r2SCAN meta-GGA gives VSb2 (space group I4/mcm) a formation enthalpy of -0.09 eV/atom.
r2SCAN meta-GGA predicts that Sr2Bi3FeO12 (space group P-1) has a crystallographic density D_x of 7.05 g/cm³, an energy above the lowest-energy combination of other phases of 94 meV atom⁻¹ and an E_coh per atom of 4.22 eV/atom.
r2SCANh gives KZr2N3 (space group No. 139) a magnetic moment of 0.00 Bohr magnetons per atom.
r2SCAN+U+rVV10 gives K3Co5O10 (space group No. 20) a theoretical bandgap energy of 1.56 eV.
RPA, on RPBE's structures gives the (0 0 1) TaW2Ge surface (space group No. 129) (sites: 1) a RPA adsorption energy of H of 0.07 eV.
HSE06 hybrid DFT predicts that Ti8ON4 (space group P-4m2) has a theoretical bandgap energy of 0.00 eV.
r2SCAN meta-GGA gives Pd5Zn21 (space group No. 42) a magnetic moment of 0.00 Bohr magnetons per atom.
In the lab, CuReO4 (phase not stated) shows a density of 5.7 g/cm³. r2SCAN+U+rVV10 predicts that copper(I) perrhenate (space group No. 60) has a crystallographic density D_x of 7.50 g/cm³ and an energy above the lowest-energy combination of other phases of 31 meV atom⁻¹.
GGA-PBEsol predicts that the (0 1 3) Ni4B3 surface (space group No. 62) (treated as non-magnetic) has an E_vac − E_F of 5.21 eV.
r2SCAN meta-GGA gives the (0 1 0) CsAlSe2 surface (space group No. 15) a surface energy of 0.10 J m⁻².
r2SCAN meta-GGA gives RbGaF3 (space group No. 225) a theoretical minimum direct band gap of 4.68 eV.
r2SCAN meta-GGA gives LiCuAl (space group No. 164) a bulk elastic modulus of 83 GPa.
Measurements on HgSe (F-43m) find a volume of 28.15 Å³/atom (diffraction). rev-vdW-DF2 predicts that mercury(II) selenide (space group No. 62) has a V/N of 27.5 A^3/atom.
r2SCAN meta-GGA predicts that CaPtSiO5 (space group No. 19) has a V/N of 12.1 A^3/atom.
r2SCAN meta-GGA gives SrSc2Hf2Sb2S (space group No. 139) a magnetic moment of 0.00 Bohr magnetons per atom.
r2SCAN meta-GGA gives the (1 3 0) Ta3NbSi2 surface (space group No. 42) a surface energy of 2.71 J m⁻².
r2SCAN meta-GGA predicts that BaNbReO7 (space group No. 148) has a V/N of 15.6 A^3/atom.
r2SCAN meta-GGA predicts that RbTl3Cr2V2Cl12 (space group No. 6) (remark: the magnetic order is undecided) has a magnetic moment of 0.00 Bohr magnetons per atom.
r2SCAN meta-GGA gives MnFe3Al (space group No. 14) a maximum on-site magnetic moment of 3.32 Bohr magnetons, a μ_0M_s of 2.01 T, an abs(P(E_F)) of 29 % and an energy of the lowest non-ferromagnetic order relative to the ferromagnetic state of 70 meV per magnetic atom.
r2SCAN meta-GGA gives Na3Bi(BO3)2 (space group P21/c) a formation enthalpy of -2.12 eV/atom.
r2SCAN meta-GGA gives Zr2TiSi4SbSe (space group No. 38) a formation enthalpy of -0.78 eV/atom.
r2SCAN+rVV10 gives K3VSe4 (space group Pnma) a G of 9 GPa and a modulus of elasticity of 24 GPa.
r2SCAN+U ΔSCF gives yttrium oxide iodide (space group No. 129) a Stokes shift of the Ce³⁺ emission of 0.16 eV.
HSE06 hybrid DFT gives La(OH)2F (space group No. 11) a theoretical minimum direct band gap of 6.30 eV and a bandgap calculated with spin–orbit coupling (SOC) of 6.28 eV.